Calculated properties

Task: estimate the BEEF-vdW result for PtAu5 (#12) (at p = 12 GPa).
Answer: volume per atom 17 Å³/atom

Q: What does mBEEF give for MgScIrNi (F-43m)?
A: The volume per atom is 15 Å³/atom.

Task: estimate the PET-OMAD-S (machine-learned potential) result for ordered Ta1.5Nb0.5VC3 (#156).
Answer: volume per atom 10 Å³/atom

As measured, Ca3SnO (Pm-3m) has a volume of 22.59 Å³/atom (diffraction).
Q: What does r²SCAN give for antiperovskite Ca3SnO (Pm-3m)?
A: The volume per atom is 22 Å³/atom.

Task: estimate the PET-OMAD-S (machine-learned potential) result for Li2ScO2F (P-3m1).
Answer: volume per atom 10 Å³/atom

Q: What does r²SCAN give for CaAg2S2 (#141)?
A: The volume per atom is 22 Å³/atom.

Task: estimate the vdW-DF3-opt1 result for ZrGe2S5Te (Cm).
Answer: volume per atom 23 Å³/atom

As measured, unstrained Ti (P63/mmc) has a volume of 17.64 Å³/atom (diffraction).
Task: estimate the HSE result for α-Ti (#194) (-1.2% biaxial strain parallel to (10-10)).
Answer: volume per atom 17 Å³/atom

Q: What does PBEsol+D3 give for RbPbTlBr6 (#149) (+1.5% biaxial strain parallel to (11-20)) (remark: doubtful: it relaxed to a cell whose proportions differ from the given one's by over 8%)?
A: The volume per atom is 36 Å³/atom.

Task: estimate the HSE result for Cs2KMoBrF5 (#107).
Answer: volume per atom 24 Å³/atom

Task: estimate the HSE result for Cd2Be3S3Se2 (#44).
Answer: volume per atom 19 Å³/atom

Q: What does N12 give for K2SiCl6 (Fm-3m)?
A: The volume per atom is 25 Å³/atom.

Q: What does LDA give for MnCoNiIn (F-43m)?
A: The volume per atom is 13 Å³/atom.

Task: estimate the N12 result for Y4CS3 (#139).
Answer: volume per atom 19 Å³/atom

Q: What does PET-MAD-S 1.6 (machine-learned potential) give for ordered Hf0.5Zr0.5O2 (#65)?
A: The volume per atom is 13 Å³/atom.

Task: estimate the MS-B86bl result for Ag2HgSiSTe3 (#8).
Answer: volume per atom 30 Å³/atom